{"compound": "MgCd2SnO4", "space_group": "Imm2, No. 44", "system": "pressure: 10 GPa", "method": "PBEsol", "V/N [Å^3/atom]": 12.8}
{"compound": "CuNb", "space_group": "Pm-3m, No. 221", "method": "MACE-MPA-0 (machine-learned potential)", "formation enthalpy [eV/atom]": 0.18}
{"compound": "K2Ti4O9", "space_group": "C2/m, No. 12", "method": "HSE06", "V/N [Å^3/atom]": 13.4}
{"compound": "Ti7Ni6", "space_group": "R-3m", "method": "HSE06", "average DOS within approximately ±0.4 eV of the Fermi level [states/eV per atom]": 0.832}
{"compound": "2H-WTe2", "space_group": "P63/mmc", "system": "at 4 GPa", "method": "HSE06+BSE", "median of the energy distribution of optical transitions [eV]": 3.313}
{"compound": "KHgPS4", "space_group": "I-4, No. 82", "method": "PBEsol", "remark": "doubtful", "hole effective mass (harmonic mean over directions) [m_0]": 2.781}
{"compound": "HfAg4Zn", "space_group": "F-43m, No. 216", "method": "r2SCAN", "theoretical density [g/cm³]": 10.35, "mean NN distance [Å]": 2.829, "a-axis lattice constant [Å]": 7.568, "average Ag-site bond length (6 nearest neighbors) [Å]": 2.676}
{"compound": "InGaSSe", "space_group": "Pmn21, No. 31", "system": "biaxially strained by +2% in the (001) plane", "method": "LDA", "remark": "doubtful: it relaxed to a cell whose proportions differ from the given one's by over 8%", "electron effective mass [m_0]": 0.22}
{"compound": "Y3Ga2Al2N7", "space_group": "R3m", "system": "on the lattice of Sc3Ga2Al2N7", "method": "HSE06", "theoretical E_g^dir [eV]": 1.534}
{"compound": "Ba6Zn2HgIn3", "space_group": "Immm, No. 71", "method": "MACE-MPA-0 (machine-learned potential)", "V/N [Å^3/atom]": 37.3}
{"compound": "C4H4GaI3N2", "space_group": "P-1", "system": "at 6 GPa", "method": "r²SCAN+D3(BJ)", "remark": "without LO-TO splitting", "highest optical phonon frequency at Γ [cm-1]": 3229}
{"compound": "IrCoSi", "space_group": "P4/nmm", "method": "MACE-MPA-0 (machine-learned potential)", "V/N [Å^3/atom]": 12.3}
{"compound": "Ba3Sn5", "space_group": "Cmcm, No. 63", "system": "biaxially strained by +3% in the (001) plane", "experiment": "unstrained Ba3Sn5 (Cmcm): volume 34.51 Å³/atom (diffraction)", "method": "SG4", "V/N [Å^3/atom]": 35.0}
{"compound": "C3H6S", "space_group": "P21/c, No. 14", "method": "rVV10", "remark": "without LO-TO splitting", "highest optical phonon frequency at Γ [cm-1]": 3025}
{"compound": "Ta2Os", "space_group": "P-3m1, No. 164", "method": "r2SCAN", "theoretical energy band gap [eV]": 0.00}
{"compound": "IrNi4", "space_group": "Immm", "method": "PET-OMat-S (machine-learned potential)", "remark": "without LO-TO splitting", "highest optical phonon frequency at Γ [cm-1]": 259}